Crystal & Space group & System & Theory & Remark & Result & experiment \\
\hline
Tl2AlGaS4 & I-42m & - & DFT-HSE06 & - & volume per atom 26 A^3/atom & - \\
GeC & P42/mnm & - & PET-OMAD-S+D3(BJ) (machine-learned potential) & - & volume per atom 12 A^3/atom & - \\
Nb3MoRu2 & P4/mmm & - & LAK & doubtful: it includes the strain energy of another functional's geometry & ΔEf -0.2 eV atom⁻¹ & - \\
chalcopyrite ZnSnP2 & I-42d & -1.5% uniaxial strain along [110] & DFT-HSE06 & - & calculated band gap 1.6 eV & unstrained ZnSnP2 (I-42d): band gap = 1.66 eV (298 K, direct) \\
NiPtSb2 & P-3m1 & - & SevenNet-0 (machine-learned potential) & - & stiffness matrix element C44 21.09 GPa; Poisson's ratio νH in the Hill approximation 0.461; isotropic aggregate VP 3.618 km/s; aggregate shear-wave velocity VS 0.977 km/s; ΘD (elastic) 122.8 K & - \\
Ca2SnO4 & Pbam & -1.5% biaxial strain in the (001) plane & DFT-PBEsol & - & strain energy per atom 4.717 meV/atom; ⟨σ∥⟩ (tension positive) -3.953 GPa & - \\
TiGe2 & P6222 & - & DFT (LDA) & - & volume per atom 15 A^3/atom & TiGe2 (Fddd): volume = 15.97 Å³/atom (diffraction) \\
CsScBiH & P3m1 & - & DFT-PBEsol & - & stiffness matrix element C33 19.53 GPa; stiffness matrix element C44 8.87 GPa; Poisson's ratio νH in the Hill approximation 0.338; isotropic aggregate VP 2.420 km/s; aggregate shear-wave velocity VS 1.197 km/s; ΘD (elastic) 124.2 K & - \\
Cu2CdGeSeTe3 & Cm & -1.5% biaxial strain in the (001) plane & DFT-r2SCAN & - & volume per atom 27 A^3/atom & - \\
Ba2HfZrSi2O10 & P-1 & - & vdW-DF & - & ΔEf -3.3 eV atom⁻¹ & - \\
LaO & Fm-3m & - & DFT-HSE06 & doubtful & density of states within about 0.4 eV of the Fermi energy 0.314 states/eV per atom & - \\
PdSi2 & I4/mcm & on the lattice of CoSi2 & DFT-HSE06 & - & density of states within about 0.2 eV of the Fermi energy 0.174 states/eV per atom & - \\
Cs4Au2SbP & Amm2 & - & DFT-PBEsol & - & isotropic aggregate VP 1.988 km/s; aggregate shear-wave velocity VS 0.938 km/s; ΘD (elastic) 94.34 K & - \\
Li3AgBr2 & I4/mmm & - & DFT-r2SCAN & - & volume per atom 21 A^3/atom & - \\
CdGa2GeAs4 & I-42m & - & LAK & doubtful: it includes the strain energy of another functional's geometry & ΔEf -0.3 eV atom⁻¹ & - \\
CdPtSn2O6 & Cmmm & +1.5% uniaxial strain along [001], other dimensions held & DFT-r2SCAN & without LO-TO splitting & ω_max(Γ) 716 cm-1 & - \\